Calculated properties

- MoW2Si5Ge [P1]: PBEsol calculated band-gap energy 0.00 eV
- AlIn4P3Sb2 [R3m]: PBE0 calculated band-gap energy 0.67 eV
- In [Im-3m]: rSCAN calculated band-gap energy 0.00 eV; vs experiment: In (I4/mmm): band gap 0 eV (a metal, no gap)
- MoO2Br2 [Cc], sheet, 2 layers: HSE06@PBE (remark: doubtful: the step to a band edge, which was taken from another method's bands, may not hold here) calculated band-gap energy 2.28 eV
- Nb2Sc2Sr3BaO12 [P4mm]: PBEsol0 calculated band-gap energy 2.79 eV
- Pb6S5Se [P-3m1], (10-10) face, t_film = 7.4 Å: LAK calculated band-gap energy 1.34 eV
- KMgAs (potassium magnesium arsenide) [P4/nmm], (100) face, t_film = 9.2 Å: HSE06@PBE calculated band-gap energy 1.51 eV
- body-centered cubic Ta, (110) face, t_film = 18.6 Å: PBEsol calculated band-gap energy 0.00 eV; vs experiment: bulk Ta (Im-3m): band gap 0 eV (a metal, no gap)
- 4H-PbI2, 2D sheet, layer count 1: PBE0@PBE calculated band-gap energy 3.97 eV; vs experiment: PbI2 (P63mc): optical gap 2.58 eV (nanostructure, 3 layers, 3 nm, 4 K, exciton photoluminescence peak wavelength)
- InGaTe5 (indium gallium telluride) [I-4], (100) face, t_film = 7.9 Å: PBE calculated band-gap energy 1.28 eV
- CdZnNBr [R3m], (11-20) surface, 6.9 Å film: SCAN calculated band-gap energy 0.75 eV
- delta-GaSe, 2D sheet, 3-layer: PBE0@PBE calculated band-gap energy 2.58 eV; vs experiment: GaSe (P63mc): band gap 2.3 eV (film, 3 layers, 77 K, scanning tunnelling spectroscopy)
- Mg6S3Te2Se [P31m], (10-10) face, t_film = 12.8 Å: PBEsol+D3(BJ) calculated band-gap energy 2.45 eV
- ZrO2 (zirconium oxide) [Pnma], (010) face, t_film = 8.0 Å: r2SCAN calculated band-gap energy 5.07 eV; vs experiment: bulk ZrO2 (phase not stated): band gap 5.8 eV (indirect)
- LuRuB4 (lutetium ruthenium boride) [Pbam], (010) face, t_film = 5.7 Å: r2SCAN calculated band-gap energy 0.00 eV
- GeSiO4 [P21/c], (001) face, t_film = 4.7 Å: PBE+D3 calculated band-gap energy 4.01 eV